Simulation summary

* HfSi (Pnma), (001) surface, outer planes as cut: Hf/Si/Si/Hf at depths of 0.0/0.1/1.2/1.3 Å, axes: 6.9 × 3.8 × 5.2 Å: rev-vdW-DF2 (remark: not checked against measurements) electron work function 4.06 eV
* Rh₂Si (102) surface (No. 62), outer planes as cut: Rh/Rh/Rh/Rh at depths of 0.0/0.5/0.9/1.1 Å, axes: 5.5 × 3.9 × 7.4 Å: rev-vdW-DF2 (remark: not checked against measurements) electron work function 4.94 eV
* NiSi₂ (110) surface, fluorite structure, unreconstructed, terrace ending in a whole Si-Ni-Si layer, vicinal to (111), lowest-energy edge termination in PBEsol at midway chemical potentials, whose least coordinated atom is Ni with 6 neighbours, stoichiometric: RPBE on rescaled PBEsol geometries (remark: not checked against measurements) electron work function 4.52 eV
* two layers of pseudomorphic Pd on Mo(110): r2SCAN+rVV10 (remark: the added element's arrangement is assumed) electron work function 5.30 eV
* Al (No. 225), (3 -1 1)-oriented surface, unreconstructed, vicinal to (100): LDA on rescaled PBEsol geometries (remark: not checked against measurements) electron work function 4.32 eV
* ZrAl₃ (112) surface (No. 139), outer planes as cut: Al2/AlZr/Al2/AlZr at depths of 0.0/0.7/1.3/2.0 Å, axes: 4.0 × 4.0 × 17.3 Å: rev-vdW-DF2 (remark: not checked against measurements) electron work function 4.35 eV [expt.: ZrAl3 (phase not stated): work function 3.31 eV (1400 K, approximate)]
* Cu (Fm-3m), (501) surface, unreconstructed, vicinal to (100): r2SCAN+rVV10 on rescaled PBEsol geometries (remark: not checked against measurements) electron work function 4.48 eV [expt.: Cu (Fm-3m): work function 4.48 eV (clean surface)]
* Ir (111) surface (No. 225), unreconstructed: RPBE on rescaled PBEsol geometries (remark: not checked against measurements) electron work function 5.35 eV [expt.: Ir (fcc, Fm-3m): work function 5.76 eV ((111) face, listed as experimental)]
* Rh (100) surface (No. 225), unreconstructed: LDA on rescaled PBEsol geometries (remark: not checked against measurements) electron work function 5.48 eV [expt.: work function 5.3 eV (single crystal, (100) face, recommended from several methods)]
* Co(0001) with In in a quarter of its top layer: r2SCAN+rVV10 (remark: the added element's arrangement is assumed) electron work function 4.26 eV
* NiAl (Pm-3m), (2 -1 1) surface, unreconstructed, vicinal to Al-ended (100), third lowest-energy edge termination in PBEsol at midway chemical potentials, whose least coordinated atom is Al with 4 neighbours, with 1 more Al atom per period than the crystal and its terraces would have: RPBE on rescaled PBEsol geometries (remark: not checked against measurements) electron work function 4.36 eV
* Ni2Si (Pnma), (100) surface, outer planes as cut: Ni/Si/Si/Ni at depths of 0.0/0.2/0.6/0.8 Å, axes: 5.0 × 3.7 × 7.0 Å: r2SCAN+rVV10//rev-vdW-DF2 (remark: not checked against measurements) electron work function 4.73 eV [expt.: Ni2Si (Pnma): work function 4.94 eV]